- SrRuGe₃ in P6₃/mmc, hexagonal, neutral Geᵢ defect, periodic cell with 30 atoms: v2-sregTM (remark: doubtful: the average over energy may be far from the value at the Fermi level itself, and can even change the other way) electronic DOS in a window of about ±0.4 eV centered on the Fermi energy 0.246 states/eV per atom
- NiCuSn2 in P-3m1, (10-10) surface, 13.9 Å film: r2SCAN specific surface energy 1.09 J/m^2
- Sn₂GeSi₉ in Pmm2, orthorhombic, P_Si defect (site 4 of 9), 1 out of 36: r2SCAN (remark: doubtful) substitution energy E_sub 0.20 eV
- MnCo₃Ga₂ in Cmmm, orthorhombic: r2SCAN (remark: doubtful) volume per atom 11.7 Å^3/atom
- Ca₃RhFeO₆ in R-3c, rhombohedral, neutral Va_O defect, periodic cell with 44 atoms: PBEsol computed largest energy gap near the Fermi level 0.308 eV, computed HOMO-LUMO energy gap ΔEHL 0.308 eV
- ScTiAl₆ in P4/mmm, tetragonal, neutral Al_Sc defect, 32-atom supercell, referenced to the pure elements: r2SCAN formation enthalpy 2.71 eV
- Mg4CuGa in C2/c, (001) surface, 9.5 Å film: optB86b-vdW WF 3.77 eV
- ZrTe3 in P21/m, Hf substituting for Zr, 1 in 8: optB86b-vdW (remark: doubtful: it includes the strain energy of another functional's geometry) substitution energy E_sub 0.37 eV
- Pb in I4₁/amd, tetragonal: PBEsol+SOC volume per atom 31.4 Å^3/atom [measured: Pb (Fm-3m): volume = 30.32 Å³/atom (diffraction)]
- ThSi2-type YSi₂ in I4₁/amd, tetragonal, Re_Si defect, 1 out of 20: SCAN+rVV10 electronic DOS in a window of about ±0.4 eV centered on the Fermi energy 0.427 states/eV per atom
- Pt₂NiAl₃ in R3m, rhombohedral, Ga_Al defect (site 2 of 3), doped with 16.7% gallium: HSE06 electronic DOS in a window of about ±0.4 eV centered on the Fermi energy 0.347 states/eV per atom
- Y3Zn2Ga in P-3m1: r2SCAN volume per atom 22.7 Å^3/atom